Simulation summary

formula, space group, case, functional, remark, result, measured
PbSiPAs, R3m, pressure: 2 GPa, rev-vdW-DF2, -, unit cell dimension a 3.399 Å; unit-cell edge length c 27.19 Å; ρ_calc 6.246 g/cm³; ⟨dNN⟩ 2.427 Å; minimum first-shell distance around P 2.244 Å; longest P–neighbour distance in the first coordination sphere 2.244 Å, -
ZrTaC2, P4/mmm, -, PBE, -, incompressibility 272 GPa, -
Hf4CoCu, C2/m, -, PBE, -, DOS within ~0.2 eV of EF 0.769 states/eV per atom; spin polarization near EF 6.58 %; maximum spin magnetic moment on a single atom 0.818 μ_B, -
Bi2Se3, -, sheet, PBEsol, -, ionisation energy 5.93 eV, -
WVS₂Te₂, P3m1, "(0001) biaxial strain, ε = +3%", PBE+D3(BJ), -, unit cell dimension a 3.426 Å; unit-cell edge length c 12.45 Å; ρ_calc 7.268 g/cm³; ⟨dNN⟩ 2.511 Å; minimum first-shell distance around V 2.368 Å; longest V–neighbour distance in the first coordination sphere 2.368 Å, -
KCaCO₃F, P6̄m2, "(0001) biaxial strain, ε = -2%", PBE, doubtful, harmonic average of the effective mass of holes over crystal directions 1.442 mₑ, -
NiIn₂SnO₆, P6̄m2, "(0001) biaxial strain, ε = +2.4%", PBEsol, -, mean atomic volume 12.7 Å³/atom, -
B1 mercury telluride, -, -, PBEsol, -, incompressibility 60 GPa, "HgTe (zincblende, F-43m): bulk modulus 42.3 GPa"
HgGeSe₂, Pmn2₁, "(001) biaxial strain, ε = +2.4%", PBEsol, doubtful, elastic strain energy 4.768 meV/atom, -
Si₃C₂Ge, Imm2, "under uniaxial strain of +1.6% in the [100] direction, other dimensions fixed", PBEsol, -, DOS within ~0.2 eV of EF 0.129 states/eV per atom; uniaxial stress (tension positive) 3.737 GPa, -
Ti5Al2C3, R-3m, +1% biaxial strain in the (10-10) plane, PET-MAD-S 1.6 (machine-learned potential), -, mean atomic volume 13.4 Å³/atom, -
AgBeP, P4/nmm, -, PET-OMat-S (machine-learned potential), doubtful: the cell is unstable against strain in DFT, C11 136.4 GPa; C12 47.87 GPa; C13 47.57 GPa; C33 126.5 GPa; C44 21.01 GPa, -
CaPbZr2O6, Pmm2, -, PBEsol, -, mean atomic volume 14.3 Å³/atom, -
CuZr₂, C2/m, "(010) biaxial strain, ε = -2.4%", EAM (force field), -, mean atomic volume 19.2 Å³/atom, unstrained CuZr2 (I4/mmm): volume 19.33 Å³/atom (diffraction)
CsCl-type LaAg, -, -, PBE+D3, -, mean atomic volume 27.3 Å³/atom, volume 26.58 Å³/atom (diffraction)
GaInN₂, P3m1, -, optB88-vdW, doubtful: the gap is so narrow that the bands may be crossed or inverted, computed minimum direct band gap 0.107 eV, "In0.5Ga0.5N (alloy, wurtzite, P63mc): band gap 1.75 eV (film, 295 K, optical absorption)"